Simulation summary

formula & space group & case & functional & remark & result & lab value \\
\hline
tungsten monocarbide (WC) & R3m & - & r2SCAN meta-GGA & - & bulk modulus B 400 GPa & WC (hexagonal, P-6m2): bulk modulus 439 GPa \\
TaPtBe & Pnma & - & r2SCAN meta-GGA & - & net spin moment 0.00 μB/atom & - \\
tetragonal Ti$_{5}$Se$_{4}$(110) on a cubic CaO(100) substrate & - & - & r2SCAN+rVV10 & this method failed a lab check: work of separation & W$_{sep}$ 0.894 J m⁻² & - \\
NaCuTa$_{2}$O$_{6}$(101) & P4$_{2}$/nmc & - & r2SCAN meta-GGA & - & surface energy per unit area 1.31 J m⁻² & - \\
orthorhombic CaAg(010)/rhombohedral CaMgC$_{2}$O$_{6}$(10$\bar{1}$4) & - & - & r2SCAN+rVV10 with HSE06 band edges & this method failed a lab check: a barrier's change between two metals on one substrate & n-type barrier height 1.57 eV; p-type barrier height 5.63 eV & - \\
cubic ZrOS(100) covered by cubic KMgF$_{3}$(100), fit 2 & - & - & r2SCAN+rVV10 with HSE06 band edges & - & valence band offset of the film with respect to the substrate -4.93 eV; conduction band offset of the film with respect to the substrate 1.39 eV & - \\
junction between GaAsSb (Sb fraction 0.625) and InAlAs (In fraction 0.25), (001) orientation, at the in-plane lattice constant of In$_{0.28}$Ga$_{0.72}$As & - & - & HSE06 + SOC & - & conduction band offset of the second layer with respect to the first layer 0.155 eV; valence band offset of the first layer with respect to the second layer 1.06 eV; calculated band gap E$_{g}$ of the first layer 0.708 eV; calculated band gap E$_{g}$ of the second layer 1.93 eV & - \\
trigonal CaI$_{2}$(0001) on an orthorhombic HfGeTe$_{4}$(010) substrate & - & - & r2SCAN+rVV10 & - & W$_{sep}$ 0.140 J m⁻²; shortest nearest-neighbor distance across the interface 3.84 angstrom; potential step due to the interface dipole -0.0710 eV & - \\
α-W(110) on a tetragonal Pb$_{2}$ZrTiO$_{6}$(110) [perovskite (100)] substrate & - & - & r2SCAN+rVV10 & this method failed a lab check: work of separation & W$_{sep}$ 2.19 J m⁻² & - \\
interface between Na(110) and TiAl-terminated antiperovskite-structured Ti$_{3}$AlC(001) & - & - & r2SCAN+rVV10 & - & W$_{sep}$ 1.06 J m⁻²; work of adhesion W$_{ad}$ (at most 2γ_metal) 0.526 J m⁻²; contact angle θ 0 degrees; equilibrium interfacial distance d$_{0}$ 2.79 angstrom & - \\
trigonal BaMg$_{2}$Bi$_{2}$(0001) on a cubic Na$_{2}$Se(111) substrate & - & - & r2SCAN+rVV10 & - & W$_{sep}$ 0.914 J m⁻²; shortest nearest-neighbor distance across the interface 2.67 angstrom; potential step due to the interface dipole 1.61 eV & - \\
Ir$_{4}$Zn$_{2}$GaAl & P4/mmm & - & r2SCAN meta-GGA & - & bulk modulus B 243 GPa & - \\
ZrReSi & P$\bar{6}$2m & partner: Zn(0001) & r2SCAN+rVV10 & - & interfacial adhesion work W$_{adh}$ with Zn(0001) at the r²SCAN+rVV10 level 3.48 J m⁻²; wetting ratio with the zinc (0001) surface calculated using r2SCAN with the rVV10 van der Waals correction 2.92 & - \\
R32 Ni3Se2(01-12) on R-3m B6P(10-11) & - & - & r2SCAN+rVV10 & this method failed a lab check: work of separation & W$_{sep}$ 2.50 J m⁻² & - \\
ZrNi2Be3 & Cmmm & (221) surface, no spin & r2SCAN meta-GGA & - & WF 4.26 eV & - \\
P21/m Ta2Se3(10-1) on P63mc GaN(10-10) & - & - & r2SCAN+rVV10 with HSE06 band edges & this method failed a lab check: a barrier's change between two metals on one substrate & n-type barrier height 1.68 eV; p-type barrier height 1.52 eV & - \\
junction between SrZrO$_{3}$ and PbZr$_{0.5}$Ti$_{0.5}$O$_{3}$, (001) orientation, at the in-plane lattice constant of SrZrO$_{3}$ & - & - & a dielectric-dependent hybrid + SOC & this method failed a lab check: barrier for electrons & conduction band offset of the second layer with respect to the first layer -1.49 eV & - \\
trigonal MgI$_{2}$(01$\bar{1}$1) on a tetragonal MnF$_{2}$(100) substrate & - & - & r2SCAN+rVV10 & - & W$_{sep}$ 0.355 J m⁻²; shortest nearest-neighbor distance across the interface 1.97 angstrom; potential step due to the interface dipole -0.265 eV & - \\
pyrochlore potassium tantalum oxide & - & - & r2SCAN meta-GGA & - & volume 14.8 A^3/atom & KTaO3 (Pm-3m): volume 12.69 Å³/atom (298 K, diffraction) \\
Ca$_{4}$PbTi$_{3}$O$_{12}$ & P2$_{1}$ & - & r2SCAN meta-GGA & - & volume 11.8 A^3/atom & - \\
fcc Co(100) on a cubic CaO(100) substrate & - & - & r2SCAN+rVV10 & this method failed a lab check: work of separation & W$_{sep}$ 1.12 J m⁻² & - \\
Fd-3m Gd2Sn2O7(110) on Pca21 ZrO2(110) & - & - & r2SCAN+rVV10 & - & W$_{sep}$ 1.88 J m⁻²; shortest nearest-neighbor distance across the interface 1.98 angstrom; potential step due to the interface dipole -0.347 eV & - \\
P63mc GaN(11-20) on Cmcm InVO4(011) & - & - & r2SCAN+rVV10 with HSE06 band edges & - & valence band offset of the film with respect to the substrate 1.78 eV; conduction band offset of the film with respect to the substrate 0.327 eV & - \\
tetragonal AlGaAs$_{2}$(001) [zincblende (100)] covered by cubic NaCl(100) & - & - & r2SCAN+rVV10 with HSE06 band edges & - & valence band offset of the film with respect to the substrate -3.46 eV; conduction band offset of the film with respect to the substrate 1.47 eV & - \\